| Formula | Symmetry | Method | Elastic stiffness c33 [GPa] | Elastic stiffness c44 [GPa] | Elastic stiffness c66 [GPa] | experimental value |
|---|---|---|---|---|---|---|
| cubic AlP | - | r2SCAN+D3 | 139 | 67.4 | 67.4 | - |
| hcp Tm | P63/mmc | r²SCAN | 90.0 | 33.1 | 30.7 | C33 = 81.5 GPa (ultrasonic velocities at room temperature), C44 = 28.2 GPa (ultrasonic velocities at room temperature) |
| Ca4LaO(BO3)3 | Cm | BEEF-vdW | 143 | 31.5 | 39.7 | - |
| EuMnO3 | Pnma | RPBE | 242 | 82.8 | 90.0 | - |
| tetragonal Be4B | #129 | r2SCAN+D4 | 331 | 185 | 118 | - |
| rock-salt PbSe | Fm-3m | HSE06 | 128 | 19.0 | 19.0 | C44 = 15.9 GPa (rock salt, 298 K) |
| Fe2As | P4/nmm | revPBE+D3 | 292 | 20.4 | 70.1 | - |
| CaFeSi2O6 | C2/c | B3LYP | 252 | 66.0 | 8.3 | - |